First-principles data

| Formula | Space group | System | Functional | Remark | Volume per atom [Å³/atom] | expt. |
|---|---|---|---|---|---|---|
| SrGaF₅ | Immm | - | HSE06 hybrid DFT | - | 16.0 | - |
| LiSr₂AuO₄ | P4/mmm | - | B3PW91 | - | 14.1 | - |
| RhGa | P2₁3 | biaxial ε∥ = +2%, (001) plane | PET-MAD-S 1.6 (machine-learned potential) | - | 14.3 | unstrained RhGa (Pm-3m): volume 13.55 Å³/atom (diffraction) |
| In₄Sn₄Bi₃Sb | P4̄3m | - | BEEF-vdW | - | 35.6 | - |
| Pd6CuAu | P2/m | - | PET-OMat-S (machine-learned potential) | - | 15.3 | - |
| Nb₂Cr₃ | I4/mmm | - | SevenNet-0 (machine-learned potential) | - | 14.2 | - |
| Nb5MoCo4 | P4/mmm | -0.5% biaxial strain in the (001) plane | r2SCAN meta-GGA | - | 14.5 | - |
| GeO₂ | Ama2 | - | MACE-MPA-0 (machine-learned potential) | - | 17.3 | GeO2 (P42/mnm): volume 9.21 Å³/atom (diffraction) |
| Cs₄K₂SbP | P6̄m2 | under uniaxial strain of -1% in the [0001] direction | DFT (PBEsol) | - | 44.1 | - |
| Ba2CuSi2O7 | P-421m | at 2 GPa | r²SCAN+rVV10 | - | 14.8 | Ba2CuSi2O7 (P-421m) at ambient pressure: volume 15.19 Å³/atom (diffraction) |
| ZrMoSi | Pnma | - | r2SCAN meta-GGA | - | 16.9 | - |
| Mg₃GaN₃ | P6₃/mmc | - | HSE06 hybrid DFT | - | 13.8 | - |
| Nb₃V | Cmcm | under uniaxial strain of -3% in the [001] direction | DFT (PBEsol) | - | 16.3 | - |
| α-Ti | P6₃/mmc | biaxial ε∥ = +0.5%, (112̄0) plane | spline MEAM (force field) | - | 17.5 | unstrained Ti (P63/mmc): volume 17.64 Å³/atom (diffraction) |
| MnGeO₃ | R32 | - | SevenNet-l3i5 (machine-learned potential) | not the ground state | 10.8 | MnGeO3 (Pbca): volume 12.20 Å³/atom (diffraction) |
| ZnNi₅ | Cmmm | under uniaxial strain of +1.5% in the [100] direction | PET-OMat-S (machine-learned potential) | - | 11.2 | - |